We ran Boltzmann equation in r²SCAN on SrSb in P-62m and found that its wave-like tunneling fraction of the lattice thermal conductivity at 300 K from the Boltzmann transport equation with r2SCAN is 6.63 % and its r2SCAN BTE mode-averaged phonon linewidth normalized by frequency at 300 K is 1.52 %. We ran Boltzmann equation in r²SCAN on calcite-type VBO3 in R-3c and found that its wave-like tunneling fraction of the lattice thermal conductivity at 300 K from the Boltzmann transport equation with r2SCAN is 1.00 % and its mean phonon Γ/ω (r2SCAN, 300 K) is 0.6 %. We ran Boltzmann equation in r²SCAN+rVV10 on Cd₂Zn₂SeS₃ in #5 and found that its wave-like tunneling fraction of the lattice thermal conductivity at 300 K from the Boltzmann transport equation with r2SCAN is 0.97 %, its κL anisotropy (max/min) at 300 K from the r²SCAN phonon BTE is 1.09, its κ_lat along the lowest-conductivity axis (T = 300 K, BTE, r²SCAN) is 7.49 W m⁻¹ K⁻¹, its r2SCAN BTE mode-averaged phonon linewidth normalized by frequency at 300 K is 1.33 % and its orientation-averaged phonon thermal conductivity at 300 K from r²SCAN Boltzmann transport calculations is 7.73 W m⁻¹ K⁻¹. We ran Boltzmann equation in r²SCAN+rVV10 on CuGa₃As₂Te₂ in #115 and found that its wave-like tunneling fraction of the lattice thermal conductivity at 300 K from the Boltzmann transport equation with r2SCAN is 0.48 %, its κL anisotropy (max/min) at 300 K from the r²SCAN phonon BTE is 1.58, its κ_lat along the lowest-conductivity axis (T = 300 K, BTE, r²SCAN) is 9.88 W m⁻¹ K⁻¹, its r2SCAN+vdW average phonon linewidth-to-frequency ratio at 300 K is 0.7 % and its orientation-averaged phonon thermal conductivity at 300 K from r²SCAN Boltzmann transport calculations is 13.74 W m⁻¹ K⁻¹. We ran Boltzmann equation in r²SCAN+rVV10 on alpha-Bi2O3 in P21/c and found that its wave-like tunneling fraction of the lattice thermal conductivity at 300 K from the Boltzmann transport equation with r2SCAN is 19.35 %, its κL anisotropy (max/min) at 300 K from the r²SCAN phonon BTE is 1.50, its κ_lat along the lowest-conductivity axis (T = 300 K, BTE, r²SCAN) is 1.70 W m⁻¹ K⁻¹, its r2SCAN BTE mode-averaged phonon linewidth normalized by frequency at 300 K is 4.19 % and its average lattice thermal conductivity at 300 K (r2SCAN+rVV10) is 2.13 W m⁻¹ K⁻¹. We ran Boltzmann equation in r²SCAN+rVV10 on Ga₄SnSb₂Te in #121 and found that its wave-like tunneling fraction of the lattice thermal conductivity at 300 K from the Boltzmann transport equation with r2SCAN is 1.00 %, its κL anisotropy (max/min) at 300 K from the r²SCAN phonon BTE is 1.11, its κ_lat along the lowest-conductivity axis (T = 300 K, BTE, r²SCAN) is 13.39 W m⁻¹ K⁻¹, its r2SCAN BTE mode-averaged phonon linewidth normalized by frequency at 300 K is 0.70 % and its average lattice thermal conductivity at 300 K (r2SCAN+rVV10) is 14.4 W m⁻¹ K⁻¹. We ran Boltzmann equation in r²SCAN on α-CdP₂ and found that its wave-like tunneling fraction of the lattice thermal conductivity at 300 K from the Boltzmann transport equation with r2SCAN is 0.56 %, its κL anisotropy (max/min) at 300 K from the r²SCAN phonon BTE is 1.15, its κ_lat along the lowest-conductivity axis (T = 300 K, BTE, r²SCAN) is 8.75 W m⁻¹ K⁻¹, its r2SCAN BTE mode-averaged phonon linewidth normalized by frequency at 300 K is 1.06 % and its orientationally averaged κ_lat at 300 K from r2SCAN is 9.2 W m⁻¹ K⁻¹. In the lab, CdP2 (P43212) shows a thermal conductivity of 15 W/(m K) (single crystal, 300 K). When dolomite-type SrMg(CO₃)₂ is calculated with Boltzmann equation in r²SCAN, the wave-like tunneling fraction of the lattice thermal conductivity at 300 K from the Boltzmann transport equation with r2SCAN is 17.46 %, the κL anisotropy (max/min) at 300 K from the r²SCAN phonon BTE is 1.33, the κ_lat along the lowest-conductivity axis (T = 300 K, BTE, r²SCAN) is 1.94 W m⁻¹ K⁻¹, the r2SCAN BTE mode-averaged phonon linewidth normalized by frequency at 300 K is 5.57 % and the orientationally averaged κ_lat at 300 K from r2SCAN is 2.37 W m⁻¹ K⁻¹. When ilmenite-type CdGeO₃ is calculated with Boltzmann equation in r²SCAN, the wave-like tunneling fraction of the lattice thermal conductivity at 300 K from the Boltzmann transport equation with r2SCAN is 3.49 %, the lattice thermal conductivity anisotropy κ_max/κ_min at 300 K (dispersion-corrected r2SCAN) is 1.31, the vdW-corrected r2SCAN phonon thermal conductivity κph in the direction of poorest heat conduction at 300 K is 7.31 W m⁻¹ K⁻¹, the r2SCAN+vdW average phonon linewidth-to-frequency ratio at 300 K is 1.8 % and the mean phonon thermal conductivity κph at 300 K from r2SCAN (van der Waals interactions included for layered and chain compounds) is 8.83 W m⁻¹ K⁻¹. We ran Boltzmann equation in r²SCAN on BiGa2S4 in P4/nnc and found that its wave-like tunneling fraction of the lattice thermal conductivity at 300 K from the Boltzmann transport equation with r2SCAN is 4.30 %, its κL anisotropy (max/min) at 300 K from the r²SCAN phonon BTE is 2.29, its κ_lat along the lowest-conductivity axis (T = 300 K, BTE, r²SCAN) is 3.20 W m⁻¹ K⁻¹, its r2SCAN BTE mode-averaged phonon linewidth normalized by frequency at 300 K is 1.80 % and its orientation-averaged phonon thermal conductivity at 300 K from r²SCAN Boltzmann transport calculations is 4.58 W m⁻¹ K⁻¹. When Si₃As₄ in #215 is calculated with Boltzmann equation in r²SCAN+rVV10, the wave-like tunneling fraction of the lattice thermal conductivity at 300 K from the Boltzmann transport equation with r2SCAN is 0.59 %, the κL anisotropy (max/min) at 300 K from the r²SCAN phonon BTE is 1.00, the κ_lat along the lowest-conductivity axis (T = 300 K, BTE, r²SCAN) is 20.46 W m⁻¹ K⁻¹, the r2SCAN BTE mode-averaged phonon linewidth normalized by frequency at 300 K is 0.44 % and the orientation-averaged phonon thermal conductivity at 300 K from r²SCAN Boltzmann transport calculations is 20.46 W m⁻¹ K⁻¹. When sulvanite-type Cu₃TaSe₄ in #215 is calculated with Boltzmann equation in r²SCAN+rVV10, the wave-like tunneling fraction of the lattice thermal conductivity at 300 K from the Boltzmann transport equation with r2SCAN is 1.48 %, the κL anisotropy (max/min) at 300 K from the r²SCAN phonon BTE is 1.00, the vdW-corrected r2SCAN phonon thermal conductivity κph in the direction of poorest heat conduction at 300 K is 6.29 W m⁻¹ K⁻¹, the r2SCAN BTE mode-averaged phonon linewidth normalized by frequency at 300 K is 1.84 % and the orientation-averaged phonon thermal conductivity at 300 K from r²SCAN Boltzmann transport calculations is 6.29 W m⁻¹ K⁻¹. When Sr₅Al₆O₁₄ in #36 is calculated with Boltzmann equation in r²SCAN, the wave-like tunneling fraction of the lattice thermal conductivity at 300 K from the Boltzmann transport equation with r2SCAN is 21.35 % and the r2SCAN BTE mode-averaged phonon linewidth normalized by frequency at 300 K is 1.79 %. When Ba₃Ir₂O₉ in #167 is calculated with Boltzmann equation in r²SCAN, the wave-like tunneling fraction of the lattice thermal conductivity at 300 K from the Boltzmann transport equation with r2SCAN is 11.27 % and the mean phonon Γ/ω (r2SCAN, 300 K) is 1.9 %. When Ge-III is calculated with Boltzmann equation in r²SCAN, the wave-like tunneling fraction of the lattice thermal conductivity at 300 K from the Boltzmann transport equation with r2SCAN is 0.48 %, the κL anisotropy (max/min) at 300 K from the r²SCAN phonon BTE is 1.39, the κ_lat along the lowest-conductivity axis (T = 300 K, BTE, r²SCAN) is 13.89 W m⁻¹ K⁻¹, the r2SCAN BTE mode-averaged phonon linewidth normalized by frequency at 300 K is 0.59 % and the orientationally averaged κ_lat at 300 K from r2SCAN is 17.5 W m⁻¹ K⁻¹. As measured, Ge (diamond, Fd-3m) has a thermal conductivity of 59.9 W/(m K) (300 K). We ran Boltzmann equation in r²SCAN+rVV10 on AgCuGa₂Te₂Se₂ in #5 and found that its wave-like tunneling fraction of the lattice thermal conductivity at 300 K from the Boltzmann transport equation with r2SCAN is 4.47 %, its κL anisotropy (max/min) at 300 K from the r²SCAN phonon BTE is 1.31, its κ_lat along the lowest-conductivity axis (T = 300 K, BTE, r²SCAN) is 1.92 W m⁻¹ K⁻¹, its r2SCAN BTE mode-averaged phonon linewidth normalized by frequency at 300 K is 2.95 % and its average lattice thermal conductivity at 300 K (r2SCAN+rVV10) is 2.21 W m⁻¹ K⁻¹. When HgZnBe₂Se₄ in #121 is calculated with Boltzmann equation in r²SCAN+rVV10, the wave-like tunneling fraction of the lattice thermal conductivity at 300 K from the Boltzmann transport equation with r2SCAN is 2.05 %, the κL anisotropy (max/min) at 300 K from the r²SCAN phonon BTE is 1.88, the κ_lat along the lowest-conductivity axis (T = 300 K, BTE, r²SCAN) is 2.93 W m⁻¹ K⁻¹, the r2SCAN BTE mode-averaged phonon linewidth normalized by frequency at 300 K is 1.37 %, the orientation-averaged phonon thermal conductivity at 300 K from r²SCAN Boltzmann transport calculations is 4.65 W m⁻¹ K⁻¹ and the average lattice thermal conductivity at 300 K for a grain size of 50 nm (r2SCAN+rVV10) is 2.3 W m⁻¹ K⁻¹. We ran Boltzmann equation in r²SCAN on ordered Cd₀.₂₅Zn₀.₇₅Se in #215 and found that its wave-like tunneling fraction of the lattice thermal conductivity at 300 K from the Boltzmann transport equation with r2SCAN is 1.85 %, its κL anisotropy (max/min) at 300 K from the r²SCAN phonon BTE is 1.00, its κ_lat along the lowest-conductivity axis (T = 300 K, BTE, r²SCAN) is 8.34 W m⁻¹ K⁻¹, its r2SCAN BTE mode-averaged phonon linewidth normalized by frequency at 300 K is 1.32 %, its orientation-averaged phonon thermal conductivity at 300 K from r²SCAN Boltzmann transport calculations is 8.34 W m⁻¹ K⁻¹ and its average lattice thermal conductivity at 300 K for a grain size of 20 nm (r2SCAN) is 2.2 W m⁻¹ K⁻¹. When SrLu2O4 in Cmcm is calculated with Boltzmann equation in r²SCAN, the wave-like tunneling fraction of the lattice thermal conductivity at 300 K from the Boltzmann transport equation with r2SCAN is 3.70 %, the ratio of the largest to the smallest principal lattice thermal conductivity at 300 K calculated with r2SCAN is 1.96, the smallest principal value of the lattice thermal conductivity tensor at 300 K calculated with the r²SCAN functional is 6.34 W m⁻¹ K⁻¹, the mean phonon Γ/ω (r2SCAN, 300 K) is 1.9 % and the orientation-averaged phonon thermal conductivity at 300 K from r²SCAN Boltzmann transport calculations is 8.91 W m⁻¹ K⁻¹. We ran Boltzmann equation in r²SCAN on monoclinic ZnSiO₃ pyroxene and found that its wave-like tunneling fraction of the lattice thermal conductivity at 300 K from the Boltzmann transport equation with r2SCAN is 17.25 %, its ratio of the largest to the smallest principal lattice thermal conductivity at 300 K calculated with r2SCAN is 2.74, its smallest principal value of the lattice thermal conductivity tensor at 300 K calculated with the r²SCAN functional is 2.07 W m⁻¹ K⁻¹, its mean phonon Γ/ω (r2SCAN, 300 K) is 3.1 % and its orientation-averaged phonon thermal conductivity at 300 K from r²SCAN Boltzmann transport calculations is 3.34 W m⁻¹ K⁻¹. We ran Boltzmann equation in r²SCAN on cooperite (PtS) and found that its wave-like tunneling fraction of the lattice thermal conductivity at 300 K from the Boltzmann transport equation with r2SCAN is 0.09 %, its κL anisotropy (max/min) at 300 K from the r²SCAN phonon BTE is 1.03, its κ_lat along the lowest-conductivity axis (T = 300 K, BTE, r²SCAN) is 73.60 W m⁻¹ K⁻¹, its r2SCAN BTE mode-averaged phonon linewidth normalized by frequency at 300 K is 0.21 % and its orientationally averaged κ_lat at 300 K from r2SCAN is 75.1 W m⁻¹ K⁻¹. We ran Boltzmann equation in r²SCAN+rVV10 on La₃InS₆ in #148 and found that its wave-like tunneling fraction of the lattice thermal conductivity at 300 K from the Boltzmann transport equation with r2SCAN is 11.59 %, its κL anisotropy (max/min) at 300 K from the r²SCAN phonon BTE is 1.45, its κ_lat along the lowest-conductivity axis (T = 300 K, BTE, r²SCAN) is 1.87 W m⁻¹ K⁻¹, its r2SCAN BTE mode-averaged phonon linewidth normalized by frequency at 300 K is 2.42 % and its average lattice thermal conductivity at 300 K (r2SCAN+rVV10) is 2.44 W m⁻¹ K⁻¹. When ordered Hf₀.₅Ti₀.₅O₂ in #18 is calculated with Boltzmann equation in r²SCAN, the wave-like tunneling fraction of the lattice thermal conductivity at 300 K from the Boltzmann transport equation with r2SCAN is 11.00 %, the κL anisotropy (max/min) at 300 K from the r²SCAN phonon BTE is 1.85, the κ_lat along the lowest-conductivity axis (T = 300 K, BTE, r²SCAN) is 3.41 W m⁻¹ K⁻¹, the mean phonon Γ/ω (r2SCAN, 300 K) is 3.3 % and the orientationally averaged κ_lat at 300 K from r2SCAN is 4.91 W m⁻¹ K⁻¹. When ordered Cd₀.₂₅Zn₀.₇₅O in #156 is calculated with Boltzmann equation in r²SCAN, the wave-like tunneling fraction of the lattice thermal conductivity at 300 K from the Boltzmann transport equation with r2SCAN is 1.00 %, the κL anisotropy (max/min) at 300 K from the r²SCAN phonon BTE is 2.14, the κ_lat along the lowest-conductivity axis (T = 300 K, BTE, r²SCAN) is 7.17 W m⁻¹ K⁻¹, the r2SCAN BTE mode-averaged phonon linewidth normalized by frequency at 300 K is 1.20 % and the orientationally averaged κ_lat at 300 K from r2SCAN is 12.61 W m⁻¹ K⁻¹.